Formula & Space group & Case & experiment & Theory & Remark & Result \\
\hline
In2Ga2SSe3 & P3m1 & - & - & GW (G0W0 from PBE) & - & computed smallest direct gap 1.434 eV \\
Br6 Cs2 Ge1 Sn1 & P4/mmm, #123 & - & - & DFT (PBEsol) & - & energy of formation -1.31 eV per atom \\
Al3 As5 Ga3 N1 & Pm, #6 & -1.2% uniaxial strain parallel to [001] & - & PET-MAD-S 1.6 (machine-learned potential) & - & volume 20.2 Å³ per atom \\
O6 Ru1 Sn1 Sr2 & P4/mmm, #123 & - & - & SevenNet-l3i5 (machine-learned potential) & - & shear modulus (Hill average) 70.47 GPa; Young's modulus (Hill average) 183.2 GPa; elastic constant C11 256.4 GPa; elastic constant C12 128.2 GPa; elastic constant C13 92.33 GPa; elastic constant C33 240.3 GPa \\
ordered In₀.₅Ga₀.₅Se & - & atomically thin sheet & - & DFT (LDA) & - & mean in-plane Young's modulus of the sheet 62.65 N/m \\
S3 Se1 Te1 Zn5 & R3m, #160 & - & - & PET-OMat-S (machine-learned potential) & - & shear modulus (Hill average) 28.00 GPa; Young's modulus (Hill average) 72.35 GPa; elastic constant C11 99.48 GPa; elastic constant C12 36.53 GPa; elastic constant C13 34.33 GPa; elastic constant C33 113.1 GPa \\
ordered Ge₀.₇₅Si₀.₂₅ & P6₃mc, #186 & - & - & DFT (r2SCAN) & - & lattice constant a 3.956 Å; lattice constant c 13.01 Å; density 4.634 g/cm³; mean distance to the nearest neighbour 2.421 Å \\
Al8 Co3 Cu3 Pt2 & Pmm2, #25 & - & - & SevenNet-0 (machine-learned potential) & without LO-TO splitting & top optical phonon 356 cm⁻¹ \\
InGaSSe & P-6m2 & - & - & PBE+D3(BJ) & - & energy of formation -0.55 eV per atom \\
B1 RbCl & - & - & band gap = 8.2 eV (NaCl type) & GW (G0W0 from LDA) & - & computed smallest direct gap 7.746 eV \\
ordered GeS₀.₅Se₀.₅ & Pmn2₁, #31 & biaxially strained by +0.8% in the (010) plane & unstrained GeS0.5Se0.5 (alloy, Pnma): band gap = 1.28 eV (optical absorption) & HSE06@PBE & - & computed band gap 1.45 eV \\
Ga1 In2 P3 & P3m1, #156 & +1.5% uniaxial strain parallel to [0001] & - & DFT (PBEsol) & - & mean electron mass 0.06 electron masses \\
NaLiTa2O6 & R3 & - & - & MACE-MPA-0 (machine-learned potential) & - & bulk modulus 71 GPa \\
Ag5 Zr1 & F4̄3m, #216 & - & - & PET-OMat-S (machine-learned potential) & - & lowest optical phonon at the zone centre (negative if imaginary) 15.09 cm⁻¹ \\
Al2 Ba1 O6 Zr1 & P2₁/m, #11 & - & - & MACE-MPA-0 (machine-learned potential) & without LO-TO splitting & top optical phonon 843 cm⁻¹ \\
In4 Pb1 Si1 & R3m, #160 & - & - & DFT (PBEsol) & - & energy of formation 0.18 eV per atom \\
As1 I1 Mo1 & Pnma, #62 & biaxially strained by -0.5% in the (001) plane & - & PBE+D3(BJ) & - & lattice constant a 6.289 Å; lattice constant b 3.397 Å; lattice constant c 12.36 Å; density 7.492 g/cm³; mean distance to the nearest neighbour 2.619 Å; shortest distance from As to its first shell of neighbours 2.577 Å \\
half-Heusler TiPtGe & F4̄3m, #216 & +2.4% uniaxial strain parallel to [001] & - & PET-OMAD-S (machine-learned potential) & - & lowest optical phonon at the zone centre (negative if imaginary) 194.3 cm⁻¹ \\
Ag1 Au1 Pb6 & R3̄m, #166 & - & - & PET-OMat-S (machine-learned potential) & - & lowest optical phonon at the zone centre (negative if imaginary) 11.66 cm⁻¹ \\
Sc3MnO6 & Cmc21 & - & - & DFT (r2SCAN) & - & net moment 0.00 μB per atom \\
Co1 Mo1 & R3̄m, #166 & - & - & RPBE & not the ground state & density of states within about 0.2 eV of the Fermi level 1.294 states/eV per atom; mean Fermi velocity 3.945 10⁵ m/s; spin polarisation near the Fermi level -12.24 %; largest spin moment on one atom 0.943 μB; energy relative to the P4/mmm structure 140.4 meV/atom \\
Mg1 O5 Si1 Sn1 & Amm2, #38 & - & - & DFT (r2SCAN) & - & volume 11.1 Å³ per atom \\
Sr1 Tl2 & P6₃/mmc, #194 & constrained to the BaTl₂ lattice & - & DFT (PBEsol) & - & computed band gap 0.00 eV \\
Al1 Pt1 Ta6 & Pm3̄, #200 & - & - & DFT (PBE) & doubtful & density of states within about 0.2 eV of the Fermi level 1.227 states/eV per atom \\